* GeP, sheet, in-plane ε$_{xx}$ = ε$_{yy}$ = -1%: DFT-LDA reciprocal of the direction-averaged inverse hole effective mass 1.265 m_e
* tetragonal Al$_{2}$LuLaO$_{6}$ (I$\bar{4}$2m, no. 121), (100) biaxial strain, ε$_{∥}$ = +2.4%, ε$_{⊥}$ = 0: GGA-PBEsol theoretical lowest direct band-gap energy E$_{dir}$ 3.639 eV
* rhombohedral ordered Ge$_{0.5}$Sn$_{0.5}$N (R$\bar{3}$m, no. 166), at a pressure of 2.5 GPa: MACE-MPA-0 (machine-learned potential) mean atomic volume 13.3 Å^3/atom
* trigonal In$_{3}$Te$_{2}$S (P$\bar{3}$m1, no. 164): GGA-PBEsol electronic DOS in a window of about ±0.2 eV centered on the Fermi energy 0.460 states/eV per atom
* 1T-PdTe$_{2}$, at a pressure of 6 GPa: revPBE theoretical E$_{g}$ 0.00 eV; vs observed: PdTe2 (P-3m1) at ambient pressure: band gap = 0 eV (a metal, no gap)
* rhombohedral Ga$_{6}$InAs$_{7}$ (R3m, no. 160), (11$\bar{2}$0) biaxial strain, ε$_{∥}$ = +1.6%, ε$_{⊥}$ = 0: GGA-PBEsol average nearest-neighbor distance 2.491 angstrom, smallest first-neighbour distance of arsenic 2.473 angstrom, longest center-to-vertex distance in the As coordination polyhedron 2.662 angstrom
* tetragonal HfO$_{2}$ (P4$_{2}$/mnm, no. 136), lattice fixed to that of RuO$_{2}$: GGA-PBEsol theoretical lowest direct band-gap energy E$_{dir}$ 4.474 eV; vs observed: unstrained HfO2 (monoclinic, P21/c): smallest direct gap = 5.61 eV (powder, 300 K, diffuse reflectance)
* orthorhombic ordered Zr$_{0.5}$Ti$_{4.5}$Ge$_{3}$ (Amm2, no. 38), -1.6% isotropic strain within the (010) plane: GGA-PBEsol a-axis length 5.096 angstrom, unit-cell parameter b 13.39 angstrom, lattice constant c 7.341 angstrom, crystallographic density D$_{x}$ 6.350 g/cm3, average nearest-neighbor distance 2.559 angstrom, smallest first-neighbour distance of zirconium 2.681 angstrom
* hexagonal TaSi$_{2}$ (P6/mmm, no. 191): r²SCAN (remark: doubtful: it includes the strain energy of another functional's geometry) total-energy difference E − E_P6222 530.0 meV atom⁻¹
* orthorhombic Sn$_{2}$ZrPb$_{3}$O$_{9}$ (Amm2, no. 38): GGA-PBE conduction-band effective mass 0.45 m_e
* demicheleite-(Br) (BiSBr), uniaxially strained by +2.4% along [010]: PBE+D3(BJ) reciprocal of the direction-averaged inverse hole effective mass 0.756 m_e, energy difference ΔE with respect to the unstrained lattice 2.107 meV atom⁻¹, uniaxial tensile stress (negative in compression) 1.047 GPa
* tetragonal W$_{2}$TaGe$_{3}$Si$_{3}$ (I4mm, no. 107): GGA-PBEsol mean atomic volume 14.4 Å^3/atom
* tetragonal ZrO$_{2}$, +0.75% isotropic strain within the (110) plane: GGA-PBE mean atomic volume 11.7 Å^3/atom; vs observed: unstrained ZrO2 (P42/nmc): volume = 11.13 Å³/atom (diffraction)
* monoclinic ordered Sn$_{0.5}$Ge$_{0.5}$Si$_{2}$N$_{4}$ (Pm, no. 6): SevenNet-l3i5+D3(BJ) (machine-learned potential) mean atomic volume 11.7 Å^3/atom
* tetragonal Ni$_{2}$YSi$_{2}$ (I4/mmm, no. 139), +1.5% isotropic strain within the (001) plane: GGA-PBEsol electronic DOS in a window of about ±0.2 eV centered on the Fermi energy 0.575 states/eV per atom, energy difference ΔE with respect to the unstrained lattice 4.558 meV atom⁻¹, mean in-plane stress σ$_{∥}$ (positive = tensile) 3.315 GPa
* rhombohedral ordered Cd$_{0.5}$Zn$_{0.5}$GeO$_{3}$ (R3, no. 146): RPBE+D3 (remark: doubtful) reciprocal of the direction-averaged inverse hole effective mass 2.609 m_e
* Au3Cu2Ag3 (P-4m2), -1.5% biaxial strain in the (001) plane: EAM (force field) energy difference ΔE with respect to the unstrained lattice 2.621 meV atom⁻¹, mean in-plane stress σ$_{∥}$ (positive = tensile) -1.856 GPa
* trigonal MnCrPAs (P3m1, no. 156): GGA-PBE magnetic moment 0.95 μB/atom
* tetragonal SiC (I$\bar{4}$m2, no. 119), +1% isotropic strain within the (001) plane: GGA-PBEsol a-axis length 2.989 angstrom, lattice constant c 23.92 angstrom, crystallographic density D$_{x}$ 3.115 g/cm3, average nearest-neighbor distance 1.820 angstrom, smallest first-neighbour distance of carbon 1.725 angstrom, longest center-to-vertex distance in the C coordination polyhedron 1.875 angstrom; vs observed: unstrained SiC (4H, P63mc): density = 3.2 g/cm³
* cubic Sr$_{3}$AsSb (Pm$\bar{3}$m, no. 221): PBEsol+D3(BJ) (remark: doubtful: the gap is so narrow that the bands may be inverted) reciprocal of the direction-averaged inverse hole effective mass 0.066 m_e
* tetragonal Pt$_{2}$NI (P$\bar{4}$m2, no. 115): GGA-PBEsol (remark: without LO-TO splitting) highest optical phonon frequency at Γ 607 cm⁻¹
* L10 PtZn (P4/mmm), +2% biaxial strain in the (001) plane: MS2 electronic DOS in a window of about ±0.2 eV centered on the Fermi energy 0.206 states/eV per atom, average electron speed at the Fermi level 10.87 10⁵ m/s
* Tl2SnGeCl6 (Pm): DFT-LDA (remark: doubtful) conduction-band effective mass 0.57 m_e
* MnSe (Cmc21): r²SCAN Debye temperature (elastic) 206.4 K; vs observed: MnSe (cubic, Fm-3m): Debye temperature = 360 K
* orthorhombic ordered W$_{0.25}$Mo$_{0.75}$S$_{1.5}$Te$_{0.5}$ (Imm2, no. 44), (010) biaxial strain, ε$_{∥}$ = +3%, ε$_{⊥}$ = 0: optB86b-vdW (remark: doubtful: the gap is so narrow that the bands may be crossed or inverted) theoretical lowest direct band-gap energy E$_{dir}$ 0.369 eV
* MgZnO2 (R3m), +2.4% uniaxial strain along [11-20]: DFT-LDA theoretical lowest direct band-gap energy E$_{dir}$ 1.508 eV; vs observed: MgZnO2 (alloy, P63mc): band gap = 4.5 eV (film)
* V2Ag4GaSi (R-3m): DFT-LDA electronic DOS in a window of about ±0.2 eV centered on the Fermi energy 0.988 states/eV per atom, spin polarization ratio near the Fermi energy 67.56 %, maximum site-projected spin moment 2.326 μB
* tetragonal ordered Na$_{0.5}$Li$_{0.5}$FeSb (P4mm, no. 99): MACE-MPA-0 (machine-learned potential) heat of formation -0.12 eV/atom
* Cd2ZrTiO6 (P4/mmm): DFT-LDA (remark: doubtful: it includes the strain energy of another functional's geometry) heat of formation -2.56 eV/atom
* tetragonal MoVO$_{5}$ (P4/n, no. 85), (001) biaxial strain, ε$_{∥}$ = +2.4%, ε$_{⊥}$ = 0: DFT-LDA magnetic moment 0.00 μB/atom
* cubic MnTlCs$_{2}$Cl$_{6}$ (Fm$\bar{3}$m, no. 225): vdW-DF-C09 electronic DOS in a window of about ±0.2 eV centered on the Fermi energy 0.209 states/eV per atom, spin polarization ratio near the Fermi energy 100 %, maximum site-projected spin moment 3.833 μB
* monoclinic GeSi$_{2}$N$_{4}$ (P2$_{1}$/m, no. 11), -1.2% isotropic strain within the (001) plane: GFN1-xTB (tight binding) mean atomic volume 11.7 Å^3/atom